Simulation summary

beryllium selenide (P42/mnm, No. 136)
functional: DFT-LDA
direction-averaged optical dielectric constant: 5.876
long-wavelength index of refraction (isotropic average): 2.424
n_e − n_o: -0.031
experiment: BeSe (F-43m): electronic permittivity = 6.1

CsKAgSb (P21/m), -3.6% biaxial strain in the (001) plane, other dimensions held
functional: DD-r²SCANH
calculated lowest direct band-gap energy E_dir: 2.043 eV

C3S (P-43m, No. 215)
functional: MACE-MPA-0 (machine-learned potential)
G_VRH: 40.14 GPa
Young's modulus (Voigt–Reuss–Hill average): 106.2 GPa
second-order elastic constant C11: 137.4 GPa
second-order elastic constant C12: 81.87 GPa
second-order elastic constant C44: 51.39 GPa
highest Gamma-point phonon wavenumber of the calculated cell: 893.9 cm-1
experiment: Ca3SiO5 (phase not stated): Young's modulus = 135 GPa

CdHg2ZnS4 (Amm2)
functional: HSE06 hybrid DFT
formation energy per atom: -0.51 eV/atom

manganese disulphide (P-3m1, No. 164)
functional: HSE06 hybrid DFT
remark: doubtful: it includes the strain energy of another functional's geometry
formation energy per atom: -0.56 eV/atom
experiment: MnS2 (hauserite, Pa-3): formation enthalpy = -223.8 kJ/mol (298.15 K)

Mg2Bi3As (C2, No. 5)
functional: TPSS
remark: doubtful: it relaxed to a cell whose proportions differ from the given one's by over 8%
mean atomic volume: 30.1 A^3/atom

Mg5Y (Cmmm, No. 65)
functional: MEAM (force field)
remark: without LO-TO splitting
highest-frequency Γ mode without LO–TO splitting: 224 cm-1

CaTaP2 (R-3m)
functional: PET-OMAD-S (machine-learned potential)
formation energy per atom: -0.97 eV/atom

ordered Mg0.75Cd0.25Te (P-43m, No. 215)
functional: PET-MAD-S 1.6 (machine-learned potential)
mean atomic volume: 34.1 A^3/atom

TaW2B6 (R-3m, No. 166), -1.5% axial strain in the [11-20] direction
functional: mBEEF
calculated E_g: 0.00 eV

TaRh2B4 (Immm, No. 71), +1.5% axial strain in the [001] direction
functional: r2SCAN meta-GGA
longest B bond length in the first coordination shell: 1.847 angstrom
mean transverse normal strain: -0.430 %

RbScTe2 (R-3m, No. 166)
functional: PET-OMat-S (machine-learned potential)
lowest zone-center optical phonon frequency (negative if imaginary): 62.24 cm-1